hexagonal KMo2AgC2 (P-6m2), -0.75% uniaxial strain along [0001]
functional: PBE
density of electronic states g(E) within roughly 0.2 eV on either side of the Fermi level: 0.620 states/eV per atom
ΔE vs. the undeformed cell: 0.598 meV atom⁻¹
uniaxial normal stress (compression negative): -1.279 GPa

rhombohedral La2Co17C3 (R-3m)
functional: PBE
formation enthalpy: 0.02 eV atom⁻¹

orthorhombic MgSn2Cd2S5 (Imm2)
functional: r2SCAN+rVV10
calculated band gap Eg: 0.00 eV

LiCrS2 (C2/m), +1.6% biaxial strain in the (001) plane
functional: PBEsol
total magnetic moment per atom: 0.00 μB per atom

rock-salt InP (Fm-3m)
functional: PW91
density of electronic states g(E) within roughly 0.2 eV on either side of the Fermi level: 0.558 states/eV per atom
avg. Fermi velocity vF: 7.051 10⁵ m/s

cubic CaCrO3, at 2.5 GPa
functional: PBE
density of electronic states g(E) within roughly 0.2 eV on either side of the Fermi level: 0.746 states/eV per atom
electron spin polarization in an energy window around EF: 99.96 %
maximum local spin moment: 2.030 μ_B
experimental value: CaCrO3 (perovskite, Pnma) at ambient pressure: ordered moment = 1.2 μB (for Cr, quoted experimental value)

tetragonal Cu2CdSnO4 (I4mm), at 10 GPa
functional: rev-vdW-DF2
calculated band gap Eg: 0.00 eV

CsRbI2 (P4/mmm)
functional: PBEsol
formation enthalpy: -1.68 eV atom⁻¹

orthorhombic Li7Sn2 (Cmmm)
functional: rev-vdW-DF2
formation enthalpy: -0.36 eV atom⁻¹
experimental value: formation enthalpy = -360.9 kJ/mol (powder, calorimetry)

CoAg3Cu2 (P4mm), at 4.5 GPa
functional: PET-OMat-S (machine-learned potential)
volume: 14.1 Å^3/atom

trigonal SnPtS4 (P3m1), -2.4% uniaxial strain along [11-20], other dimensions held
functional: HSE06@PBE
remark: doubtful: the k-points may have missed a band edge, or a crossing of bands
calculated smallest direct gap: 2.157 eV

cubic HfSiO4 (hafnium orthosilicate) (F-43m)
functional: PBEsol
volume: 23.0 Å^3/atom
experimental value: HfSiO4 (I41/amd): volume = 10.73 Å³/atom (diffraction)

tetragonal CsPb2I5 (I4/mcm)
functional: PBEsol+D3
calculated band gap Eg: 1.86 eV

rhombohedral Si5CGe4 (R3m), -1% uniaxial strain along [0001]
functional: r²SCAN
⟨ε⊥⟩: 0.174 %

rhombohedral CdGeTi2O6 (R3)
functional: r²SCAN
lowest zone-centre optic mode frequency (negative when imaginary): 113.4 cm⁻¹

HfZrO4 (P21/m), +4.5% shear strain between [100] and [010]
functional: SevenNet-l3i5 (machine-learned potential)
ΔE vs. the undeformed cell: 3.532 meV atom⁻¹
shearing stress (τ): 2.124 GPa